Formula; Symmetry; Case; Method; Remark; Result; experimental value
AgGaTe2; R3m, #160; on the lattice of AgInTe2; vdW-DF-cx; -; computed energy band gap 0.00 eV; unstrained AgGaTe2 (chalcopyrite, I-42d): band gap = 1.32 eV (direct)
P4Sc3V; P3m1, #156; -; HISS; -; computed energy band gap 0.00 eV; -
ScHfN; P-6m2; -; PET-OMat-S (machine-learned potential); -; K_0 126 GPa; -
BeS2SeZn2; I-4m2, #119; -; PBEsol; -; atomic volume 18.4 Å³/atom; -
CuGaHg2S4; I-4, #82; -; r2SCAN; -; "single-crystal elastic constant C33 84.74 GPa; single-crystal elastic constant C44 33.84 GPa; Poisson's ratio (Hill) 0.346; longitudinal sound speed in the polycrystalline material 4.047 km/s; S-wave velocity of the polycrystalline material 1.964 km/s; elastic Debye temperature θ_D 234.4 K"; -
chalcopyrite GeMgP2; -; +1.5% shear strain between [100] and [001]; HSE06; -; "computed direct gap E_g,dir 2.092 eV; strain energy 0.784 meV per atom; shear stress 0.759 GPa"; unstrained GeMgP2 (sphalerite, F-43m): band gap = 2.0 eV
Mo3PtS7Te; P3m1; -; HSE06+D3(BJ); -; lowest zone-center optical phonon frequency (negative if imaginary) 24.20 cm-1; -
FrI4Na3; Cmmm, #65; -; r2SCAN+D3(BJ)-ATM; -; atomic volume 40.1 Å³/atom; -
InIr2Mg; P4/mmm, #123; -; rMS-RPBEl; -; "N(E) within ~0.2 eV of E_F 0.304 states/eV per atom; Fermi velocity averaged over the Fermi surface 8.110 10⁵ m/s"; -
BPt; I4_1/amd, #141; -; optB88-vdW; -; N(E) within ~0.2 eV of E_F 0.332 states/eV per atom; -
WAgPtNi; I-4m2; -; PBEsol; -; "ρ × λ (directional average) 12.03 10⁻¹⁶ Ω m²; ab-plane ρ × λ 9.834 10⁻¹⁶ Ω m²; out-of-plane (c-axis) ρλ product 21.78 10⁻¹⁶ Ω m²; Poisson's ratio (Hill) 0.362; longitudinal sound speed in the polycrystalline material 4.701 km/s; S-wave velocity of the polycrystalline material 2.183 km/s"; -
GaGeKS2Se2; C2, #5; -; r2SCAN; -; atomic volume 27.8 Å³/atom; -
cotunnite (Cl2Pb); Pnma, #62; at 8 GPa; PBEsol; -; atomic volume 21.7 Å³/atom; Cl2Pb (Pnma) at ambient pressure: volume = 25.91 Å³/atom (diffraction)
Nb2Ru; I4/mmm, #139; -; rMS-RPBEl; -; "N(E) within ~0.2 eV of E_F 0.857 states/eV per atom; Fermi velocity averaged over the Fermi surface 4.127 10⁵ m/s"; -
AlCuRu2; Fm-3m, #225; -; PBEsol; -; E_form -0.06 eV atom⁻¹; -
Ti2VRh9; P-3m1; -; optB88-vdW; doubtful: it includes the strain energy of another functional's geometry; mixing enthalpy with respect to Pm-3m TiRh3 and Pm-3m VRh3 -6.193 meV per atom; -
Be2CdS2Se; Cmc2_1, #36; -; r2SCAN; -; E_form -1.01 eV atom⁻¹; -
AlB2-type B2Mn; -; +1.5% uniaxial strain along [1-100]; PBEsol; -; atomic volume 7.5 Å³/atom; unstrained B2Mn (P6/mmm): volume = 7.93 Å³/atom (diffraction)
GaGeIr; F-43m, #216; -; SCAN; -; atomic volume 16.6 Å³/atom; -
LaVO4; P4/nbm; at 1.5 GPa; r2SCAN; -; "volumetric mass density 5.313 g/cm^3; average nearest-neighbor distance 1.854 Å; shortest distance between vanadium and a neighbouring atom 1.722 Å"; -
Be3Hg2Te6Zn; P3m1, #156; -; revTPSS; -; harmonic mean of the directional hole effective masses 0.225 m0; -
Mg4TeSe3; P63mc; -; PBEsol; -; "one-third of the trace of the high-frequency dielectric tensor 5.005; directionally averaged lattice thermal conductivity κ_L at 300 K 6.753 W/(m K); lattice contribution to the thermal conductivity normal to the c axis at 300 K 6.362 W/(m K); lattice thermal conductivity in the c direction at 300 K 7.533 W/(m K); isotopically pure lattice thermal conductivity κ_pure at 300 K, averaged over x, y and z 7.018 W/(m K); isotropically averaged refractive index n(λ → ∞) 2.237"; -
Ra2Rb2S3; C2/m, #12; -; HSE06; -; computed energy band gap 2.52 eV; -
Hf3Te2; I4/mmm, #139; +3% uniaxial strain along [100]; r2SCAN+rVV10; -; atomic volume 25.0 Å³/atom; -